First-principles data

| Crystal | Symmetry | System | Method | Remark | Result | measured |
|---|---|---|---|---|---|---|
| MgTaON | P6₃mc | - | r2SCAN meta-GGA | - | magnetic moment 0.00 μB/atom | - |
| double perovskite Cs₂NaBiCl₆ | - | - | r²SCAN+rVV10 | - | volume 31.2 Å³/atom | volume 31.87 Å³/atom (298 K, diffraction) |
| Si₂BC₂P | Cmc2₁ | - | DD-RSH-CAM | - | calculated excess of the least direct gap over the band gap by DD-RSH-CAM 0.00 eV | - |
| MgPtAu₄Sc₂O₈ | C2/m | - | r2SCAN meta-GGA | - | formation energy -1.73 eV/atom | - |
| LiCaB₁₀ | Cmmm | - | r2SCAN meta-GGA | - | bulk modulus 148 GPa | - |
| NiCu₄₇Ge₆ | Pm | - | DFT (PBEsol) | - | volume 11.7 Å³/atom | - |
| GdY7Si8O28 | P2 | - | r2SCAN meta-GGA | - | shear modulus 61 GPa; Young's modulus 162 GPa | - |
| K₅NbO₅ | C2/c | (010) surface plane | r2SCAN meta-GGA | - | ionization potential 2.57 eV | - |
| ordered SrGe₀.₅Si₀.₅As₂ | C2/c | - | HSE06 hybrid DFT | - | calculated band gap 1.14 eV | - |
| PbF₃ | R3̄ | - | HSE06+D3 | - | formation energy -2.12 eV/atom | - |
| Ba₂Ti₃TaAs₄O₂ | Pmmm | - | r2SCAN meta-GGA | - | volume 20.4 Å³/atom | - |
| La4Ru11Rh4GeAs48 | R-3 | - | r2SCAN meta-GGA | - | calculated band gap 0.00 eV | - |
| Ca₄PBr₅ | C2/m | Na_{Ca} defect | the study of a defect (r²SCAN+rVV10, against HSE06's band edges, with one trapped carrier's self-interaction removed) | - | defect's formation energy in mid-gap, under the growth that favours it 0.38 eV | - |
| ordered Ni₂Sn₀.₅Ge₀.₅ | P2₁/m | - | r2SCAN meta-GGA | - | shear modulus 46 GPa; Young's modulus 126 GPa | - |
| Sr₃V₅O₁₂ | Ia3̄d | - | r²SCAN+U | - | shear modulus 58 GPa; Young's modulus 150 GPa | - |
| Ni₂CuGe₃ | P6₃/mcm | (112̄0) surface plane | r2SCAN meta-GGA | - | work function 4.63 eV | - |
| MgTi4C2N3 | R-3m | (10-110) surface | r2SCAN meta-GGA | on (1 0 −1 10), next to C and Ti | barrier to splitting gaseous H2 in r2SCAN 0.5 eV; barrier to splitting adsorbed H2 in r2SCAN 0.62 eV; transition-state energy for splitting H2 in r2SCAN 0.50 eV; energy of H2's fragments side by side in r2SCAN 0.32 eV | - |
| scheelite-type HfSiO₄ | - | - | G₀W₀@r²SCAN | - | least direct gap by G0W0 from r2SCAN 7.71 eV; excess of the least direct gap over the band gap by G0W0 from r2SCAN 0.16 eV | - |
| Si₂HCl | P3m1 | - | r2SCAN meta-GGA | - | volume 21.6 Å³/atom | - |
| Mg25Al2O28 | C2/m | - | r2SCAN meta-GGA | - | calculated band gap 4.92 eV | - |
| CaAg₃F₆ | Cmmm | (001) surface plane | r2SCAN meta-GGA | - | surface energy 0.39 J/m2 | - |
| Be₃ScN₃ | R3̄ | - | r2SCAN meta-GGA | - | density 3.25 g/cm³; energy above competing phases 111 meV/atom; cohesive energy 5.64 eV/atom | - |
| Li₂MgSiTe₂Se₂ | Pc | - | r2SCAN meta-GGA | - | volume 27.1 Å³/atom | - |
| Sc₆Hf₂C₇ | Fm3̄m | - | r2SCAN meta-GGA | - | magnetic moment 0.00 μB/atom | - |
| Zr₂CoSb₂ | F4̄3m | - | r2SCAN meta-GGA | - | bulk modulus 114 GPa | - |
| Ti₂GeSi₂Te | P4mm | - | r2SCAN meta-GGA | - | density 5.56 g/cm³; cohesive energy 4.66 eV/atom; states at Fermi level 0.33 per eV per atom | - |
| MgMnO₃ ilmenite | - | (0001) surface plane, on: anion, u: Mn 0 | r²SCAN+U with 0 eV on Mn | - | adsorption energy of H on an anion -0.36 eV | - |
| anatase TiO2 | I41/amd | - | r²SCAN for the defects, against the other code's G0W0 band edges | - | p-type doping limit above G0W0's valence-band top 1.79 eV; n-type doping limit below G0W0's conduction-band bottom -0.90 eV | - |
| Sr₂Dy₂Cu₄Mg₂S₉ | C2/m | (101̄) surface plane | r2SCAN meta-GGA | - | surface energy 0.66 J/m2 | - |
| ordered GeSe₀.₅S₀.₅ | Pmn2₁ | - | r²SCAN+rVV10 | - | formation energy -0.24 eV/atom | - |
| Cs2RbAl2AsSe3 | P212121 | - | r²SCAN+rVV10 | - | bulk modulus 20 GPa | - |
| orthorhombic CaMnO₃ | - | - | r²SCAN+U | - | formation energy -2.54 eV/atom | formation enthalpy -1238 kJ/mol (powder) |